Q: What does WC give for Mn<sub>2</sub>Fe<sub>3</sub> [No. 139]?
A: The total magnetic moment per atom is 1.6 μ_B/atom.

Task: estimate the PET-MAD-S 1.6+D3(BJ) (machine-learned potential) result for pyrochlore Sn<sub>2</sub>Bi<sub>2</sub>O<sub>7</sub> (ε_[110] = +1%, uniaxial).
Answer: mean atomic volume 14 Å3/atom

Task: estimate the revTPSS result for Cd<sub>3</sub>GeS<sub>3</sub>Te [No. 38].
Answer: median optical transition energy 4.129 eV

Task: estimate the HSE06+D3(BJ) result for GaAuSSe [No. 156] (using the InGaSSe cell parameters).
Answer: theoretical energy gap 0.0 eV

Task: estimate the MS-PBEl result for LaNiAl [P-6m2].
Answer: heat of formation -0.4 eV per atom

Task: estimate the r²SCAN result for Al<sub>3</sub>Cu<sub>3</sub>Pd<sub>4</sub>Ni<sub>2</sub> [No. 156] (using the Ni<sub>2</sub>Pd<sub>4</sub>Cu<sub>3</sub>Sn<sub>3</sub> cell parameters).
Answer: D(E) averaged from about 0.4 eV below to about 0.4 eV above E<sub>F</sub> 0.568 states/eV per atom

Task: estimate the DD-r2SCANH result for C<sub>5</sub>H<sub>5</sub>FBrN [No. 11].
Answer: theoretical energy gap 5.4 eV

Task: estimate the GGA-PBEsol result for CdBiAsO5 [P-1] (remark: doubtful: the k-points may have missed a band edge, or a crossing of bands).
Answer: theoretical energy gap 2.9 eV

Q: What does r²SCAN give for TaLu<sub>6</sub>O<sub>12</sub> [No. 148] (remark: doubtful: it includes the strain energy of another functional's geometry)?
A: The heat of formation is -3.7 eV per atom.

Q: What does r²SCAN give for ScAu6Zn [C2/m] (P4/mmm order)?
A: The D(E) averaged from about 0.4 eV below to about 0.4 eV above E<sub>F</sub> is 0.461 states/eV per atom.

Task: estimate the r²SCAN result for Mg2Cd2ZnS5 [R3m].
Answer: mean atomic volume 18 Å3/atom

Task: estimate the r²SCAN result for Cu<sub>2</sub>SrO<sub>2</sub> [No. 141].
Answer: direction-averaged hole mass m<sub>h</sub> (harmonic mean) 0.782 m0

Task: estimate the r²SCAN result for Al<sub>2</sub>GaP<sub>3</sub> [No. 9] (ε_[100] = -1%, uniaxial).
Answer: theoretical direct band gap 2.223 eV

In the lab, unstrained TiO2 (I41/amd) shows a volume of 11.17 Å³/atom (diffraction).
Task: estimate the MACE-MPA-0 (machine-learned potential) result for anatase (TiO<sub>2</sub>) (ε_[100] = -0.5%, uniaxial).
Answer: mean atomic volume 12 Å3/atom

Task: estimate the PBEsol+DMFT result for TaHfVS<sub>6</sub> [No. 148] (R-3-ordered, unlike-pair fraction 0%).
Answer: largest paramagnetic-state d-shell local moment at long times 1.506 μB, highest instantaneous on-site magnetic moment of the d electrons 2.188 μB and mass enhancement m*/m 2.483

Task: estimate the GGA-PBEsol result for TiBaF<sub>6</sub> [No. 166].
Answer: theoretical direct band gap 4.588 eV